compound; symmetry; case; functional; calculated bandgap energy [eV]; experimental value
La2PtPd; -; (11-20) surface slab, approximately 8 Å thick, {110} in cubic notation, with lutetium replacing the outermost lanthanum; SOGGA; 0.00; -
ScIn3GaN5; R3m; (11-20) surface, 3.4-Å-thick slab; r2SCAN; 1.52; -
AgF2; Immm; -; SCAN+rVV10; 0.00; AgF2 (alpha-AgF2, Pbca): band gap 2.2 eV (ceramic, spectroscopic ellipsometry)
Zr2Ta3Fe; R-3m; -; BEEF-vdW; 0.00; -